DFT results

| crystal | space group | system | expt. | theory | remark | result |
|---|---|---|---|---|---|---|
| CaCuOS | Pmmm, #47 | - | - | PBE+D4 | doubtful | DOS within ~0.2 eV of EF 0.231 states/eV per atom |
| VHI | P6₃/mmc, #194 | external pressure of 4 GPa | - | r2SCAN | - | DOS within ~0.2 eV of EF 0.870 states/eV per atom; spin polarisation near the Fermi level 100 %; highest spin moment of any atom 2.589 μB |
| FeCo2Pt | Pmm2 | +2.4% uniaxial strain along [010] | - | r2SCAN | - | DOS within ~0.2 eV of EF 0.725 states/eV per atom; spin polarisation near the Fermi level -61.36 %; highest spin moment of any atom 3.000 μB |
| W₂Rh₂C | R3̄m, #166 | (0001) in-plane biaxial strain of -0.75% | - | PBEsol | - | DOS within ~0.2 eV of EF 0.752 states/eV per atom; E(ε) − E(0) 2.309 meV/atom; ⟨σ∥⟩ (tension positive) -3.846 GPa |
| HfZrTaO6 | P3m1 | - | - | PBE | - | DOS within ~0.2 eV of EF 0.688 states/eV per atom |
| Co₂PBr | P3m1, #156 | - | - | rev-vdW-DF2 | doubtful | DOS within ~0.2 eV of EF 0.501 states/eV per atom; spin polarisation near the Fermi level -19.04 % |
| PdAu₂Bi | P3m1, #156 | external pressure of 8 GPa | - | revTPSS | - | DOS within ~0.2 eV of EF 0.340 states/eV per atom |
| rhodium ditelluride (RhTe₂) | Pnnm, #58 | - | - | PBE | doubtful: the average over energy may be far from the value at the Fermi level itself, and can even change the other way | DOS within ~0.2 eV of EF 0.769 states/eV per atom |
| SrAl₄ | I4/mmm, #139 | (100) in-plane biaxial strain of +0.8% | - | r2SCAN | - | DOS within ~0.2 eV of EF 0.238 states/eV per atom; E(ε) − E(0) 0.941 meV/atom; ⟨σ∥⟩ (tension positive) 0.866 GPa |
| bcc tantalum | - | - | shear modulus = 69 GPa (annealed), Young's modulus = 186 GPa (wire), C11 = 266 GPa (single crystal, 298 K, ultrasonic pulse superposition), C12 = 154.5 GPa (bcc, 298 K) | r2SCAN | - | DOS within ~0.2 eV of EF 1.267 states/eV per atom; ⟨vF⟩ 6.118 10⁵ m/s; Voigt–Reuss–Hill shear modulus 63.69 GPa; VRH Young's modulus 172.8 GPa; elastic stiffness constant C11 268.7 GPa; elastic stiffness constant C12 166.2 GPa |
| In₂NSb | P4̄m2, #115 | - | - | r2SCAN | doubtful | DOS within ~0.2 eV of EF 0.400 states/eV per atom; ⟨vF⟩ 4.669 10⁵ m/s |
| HfTaSi₂ | P4/mmm, #123 | - | - | LDA | - | DOS within ~0.2 eV of EF 0.533 states/eV per atom; ⟨vF⟩ 4.723 10⁵ m/s |
| MnPt₄Ni₃ | P4mm, #99 | - | - | PBEsol | - | DOS within ~0.2 eV of EF 1.414 states/eV per atom; spin polarisation near the Fermi level -25.43 %; highest spin moment of any atom 3.380 μB |
| TaNbS₂Te₂ | P6̄m2, #187 | (0001) in-plane biaxial strain of -1.5% | - | LDA | - | DOS within ~0.2 eV of EF 0.915 states/eV per atom |
| TaNbN₂ | Pmm2, #25 | external pressure of 1.5 GPa | - | AM05 | - | DOS within ~0.2 eV of EF 0.067 states/eV per atom |
| NiAs-type chromium antimonide | P6₃/mmc, #194 | FM spin arrangement | CrSb (P63/mmc): ordered moment = 2.7 μB (for Cr, 298 K, neutron diffraction) | LDA | - | DOS within ~0.2 eV of EF 0.650 states/eV per atom; ⟨vF⟩ 3.979 10⁵ m/s; spin polarisation near the Fermi level 20.30 %; highest spin moment of any atom 2.381 μB |
| RuCoH₃ | Cmcm, #63 | in the ZrCoH₃ lattice | - | revPBE | - | DOS within ~0.2 eV of EF 0.642 states/eV per atom; spin polarisation near the Fermi level -60.58 %; highest spin moment of any atom 1.697 μB |
| Ba₃Cd₃SiGe₂ | R32, #155 | in the Ba₃Al₃SiGe₂ lattice | - | PBE | - | DOS within ~0.2 eV of EF 0.591 states/eV per atom |
| TaVWN₃ | Amm2, #38 | - | - | optB86b-vdW | - | DOS within ~0.2 eV of EF 0.418 states/eV per atom |
| InAlTe2 | R-3m | on the lattice of LiAlTe2 | - | PBEsol | - | DOS within ~0.2 eV of EF 0.373 states/eV per atom; ⟨vF⟩ 8.085 10⁵ m/s |
| SRO (SrRuO₃) | I4/mcm, #140 | +3% strain applied along the [110] axis | unstrained SrRuO3 (Pnma): ordered moment = 1.4 μB (for Ru, neutron powder diffraction) | r2SCAN | - | DOS within ~0.2 eV of EF 0.290 states/eV per atom; spin polarisation near the Fermi level -81.18 %; highest spin moment of any atom 1.478 μB |
| TaNbRe₂ | P2/m, #10 | - | - | rev-vdW-DF2 | - | DOS within ~0.2 eV of EF 0.559 states/eV per atom; ⟨vF⟩ 6.294 10⁵ m/s |
| titanium monosilicide (TiSi) | Cmmm, #65 | +2% strain applied along the [100] axis | - | PBEsol | - | DOS within ~0.2 eV of EF 0.528 states/eV per atom; axial stress under uniaxial loading (tensile positive) 2.002 GPa |
| TaW | Cmm2 | - | - | PW91 | - | DOS within ~0.2 eV of EF 0.717 states/eV per atom |
| tantalum disilicide (TaSi₂) | I4/mmm, #139 | in the WSi₂ lattice | - | SCAN | - | DOS within ~0.2 eV of EF 0.261 states/eV per atom |
| HfZr₂Nb₂N₅ | I4mm, #107 | external pressure of 10 GPa | - | LDA | - | DOS within ~0.2 eV of EF 0.330 states/eV per atom |
| SrMn2BiO6 | I4mm | -1.2% uniaxial strain along [100] | - | PBEsol | - | DOS within ~0.2 eV of EF 0.126 states/eV per atom; spin polarisation near the Fermi level 88.60 %; highest spin moment of any atom 2.764 μB; E(ε) − E(0) 1.187 meV/atom; axial stress under uniaxial loading (tensile positive) -2.903 GPa |
| Heusler MnNi2Sn | Fm-3m | - | - | r2SCAN+rVV10 | - | DOS within ~0.2 eV of EF 0.519 states/eV per atom; ⟨vF⟩ 5.683 10⁵ m/s; spin polarisation near the Fermi level -25.07 %; highest spin moment of any atom 3.823 μB |
| CSi₃ | P3m1, #156 | (0001) in-plane biaxial strain of +2.4% | - | PBE | - | DOS within ~0.2 eV of EF 0.110 states/eV per atom; ⟨σ∥⟩ (tension positive) 5.294 GPa |
| NiPt | R3̄m, #166 | - | Ni0.5Pt0.5 (alloy, Fm-3m): ordered moment = 0.28 μB (for Ni, magnetic diffuse neutron scattering) | r2SCAN | - | DOS within ~0.2 eV of EF 0.627 states/eV per atom; ⟨vF⟩ 5.438 10⁵ m/s; spin polarisation near the Fermi level -42.57 %; highest spin moment of any atom 0.988 μB |
| Pb₄CGe₃ | Amm2, #38 | - | - | revPBE | - | DOS within ~0.2 eV of EF 0.264 states/eV per atom |
| Hf₂V₂WMo | C2/m, #12 | - | - | PBEsol | - | DOS within ~0.2 eV of EF 1.159 states/eV per atom |